Computed values

Formula	Symmetry	System	Functional	Remark	Result	measured
Hf$_2$MoAg	#123	-	PBEsol	-	lowest optical phonon frequency at Γ (imaginary shown as negative) 82.81 cm⁻¹	-
Pb$_2$Sb$_2$O$_4$BrCl	#38	-	PBEsol	-	total (electronic + ionic) dielectric constant 27.3	-
Ba2AuN	R-3m, rhombohedral	-	LDA	doubtful	harmonic average of the effective mass of holes over crystal directions 0.504 m₀	-
Ti$_4$Ru	#87	-	LDA	doubtful: it includes the strain energy of another functional's geometry	formation energy per atom -0.30 eV atom⁻¹	-
CoNiAgIr	#25	-	PET-OMat-S (machine-learned potential)	-	formation energy per atom 0.30 eV atom⁻¹	-
NbRuCuAl	F-43m	-	SevenNet-l3i5 (machine-learned potential)	-	formation energy per atom -0.38 eV atom⁻¹	-
AlPS$_4$	#82	-	PET-OMAD-S (machine-learned potential)	-	incompressibility 24 GPa	-
Zn4AuCu	P4/mmm	on the lattice of Pd4AuCu	r²SCAN	-	ρλ along the c-axis 10.04 10⁻¹⁶ Ω m²	-
SnZrSi$_2$O$_7$	#5	-	r²SCAN	without LO-TO splitting	top zone-centre optical mode 1028 cm⁻¹	-
CsLi$_2$P	#59	-	DD-RSH-CAM	-	theoretical energy band gap 2.04 eV	-
In$_2$Se	#164	-	r²SCAN	-	mean density of states in a window of roughly ±0.2 eV centred on E$_F$ 0.288 states/eV per atom; mean carrier speed at the Fermi energy 8.481 10⁵ m/s	-
TiCu$_2$Al	#194	-	r²SCAN	-	electrical resistivity at 300 K 30.7 micro-ohm cm	-
TiAg	#123	-	OFR2	-	cell volume per atom 16.4 Å³ per atom	volume 17.17 Å³/atom (diffraction)
Co2N	Pnnm	+1.8% shear strain between [010] and [100]	r²SCAN	-	average distance from each atom to its closest neighbor 1.860 Å; shortest N nearest-neighbour distance 1.847 Å; largest N–ligand distance in the first coordination shell 1.889 Å	-
Li3H3I2ClBr3	Cm	+0.5% biaxial strain in the (001) plane	r²SCAN	-	theoretical energy band gap 4.40 eV	-
MgSn	#221	on the lattice of InSn	r²SCAN+SOC	doubtful	mean carrier speed at the Fermi energy 12.38 10⁵ m/s	-